Compound  Space group  System  experiment  Functional  Remark  Result
CaCo2Se4  Fd-3m  -  -  DFT (PBEsol)  -  formation energy from the elements -0.6 eV atom⁻¹
BiAsSe2Te  -  sheet  -  DFT (PBEsol)  -  ionisation energy 5.6 eV
ZrMoTe8  P422  -  -  SevenNet-l3i5 (machine-learned potential)  -  volume per atom 31 Å3/atom
ordered Sn0.5Ge0.5Te2  Cmc2_1  -  -  LDA (VWN)  -  D(E) averaged from about 0.4 eV below to about 0.4 eV above EF 0.455 states/eV per atom
zinc-blende ZnO  -  [001], [110] shear strain component = +5.4%  unstrained ZnO (wurtzite, P63mc): hole mass = 0.59 m_e  DFT (PBE)  -  hole effective mass (harmonic mean over directions) 0.411 m_e
ZnCr2O4  Fd-3m  -2.4% biaxial strain in the (001) plane  -  r²SCANh  not the ground state  net spin moment 0.9 μB/atom
ordered In0.5Ga0.5P0.5As0.5  R3m  -  -  PW91  -  volume per atom 25 Å3/atom
ordered Ga0.75Al0.25N  P-43m  -  Ga0.75Al0.25N (alloy, P63mc): band gap = 3.95 eV (film, 106 nm, 300 K, spectroscopic ellipsometry)  DFT (PBE)  -  calculated min. direct gap 2.050 eV
rock-salt lithium chloride  Fm-3m  uniaxial [111] strain of +1%  LiCl (Fm-3m): highest zone-centre phonon = 201 cm⁻¹ (film, far-infrared transmission)  DFT (r2SCAN)  doubtful; without LO-TO splitting  highest optical phonon frequency at Γ 207 1/cm
In2NAs  R3m  biaxially strained by +3% in the (11-20) plane, cell otherwise fixed  -  PET-MAD-S 1.6 (machine-learned potential)  -  E(ε) − E(0) 21.87 meV per atom; mean in-plane stress (negative in compression) 4.996 GPa
rhombohedral graphite (carbon)  -  R-3m starting geometry (form 1)  -  DFT (LDA)  doubtful: it includes the strain energy of another functional's geometry  relative energy (diamond lattice taken as zero) 8.27 meV per atom
SnZrGe2  P-4m2  -  -  RPBE  -  lowest zone-center optical phonon frequency (negative if imaginary) 36.30 1/cm